Simulation summary

[HSE06@PBE] MoTe2, sheet, two layers, turned 180°, Te over Mo: valence band maximum below the vacuum level = 4.92 eV
[WC] Mn2AsP (#26), (1,1) superlattice: magnetic moment per atom = 0.75 Bohr magnetons per atom
[GGA-PBEsol] ZrSi2CGe2 (Imm2): E_f = 0.10 eV/atom
[SCAN] FeNiB2 (#38): near-Fermi-level density of states (DOS, window half-width ≈ 0.4 eV) = 0.286 states/eV per atom, spin polarisation in the vicinity of the Fermi level = 14.52 %, max. atomic spin moment ms = 1.428 μ_B
[mBJ] MgZnS2 (#156): electron effective mass = 0.30 m0
[HSE06@PBE] HgGeSe2, isolated sheet: calculated band gap = 0.69 eV
[EAM (force field)] face-centered cubic cobalt: mean atomic volume = 11.2 Å3/atom; vs measured: volume = 11.17 Å³/atom (diffraction)
[DFT-LDA] MnS2, sheet, two layers, parallel, S over S: workfunction = 6.01 eV
[revPBE] WRu2Co (#187): E_f = 0.15 eV/atom
[HSE06@PBE] Tl2O, sheet, two layers, parallel, Tl over O: calculated band gap = 1.26 eV
[GGA-PBE] Cd2ZnHgS2Se2 (#6), (1,1) superlattice (remark: doubtful: the gap is so narrow that the bands may be inverted): direction-averaged hole mass mh (harmonic mean) = 0.102 m0
[PBE+D3(BJ)] Zn2PI, isolated sheet, 2L, parallel, top-layer I over bottom-layer P (remark: doubtful): valence band maximum below the vacuum level = 4.43 eV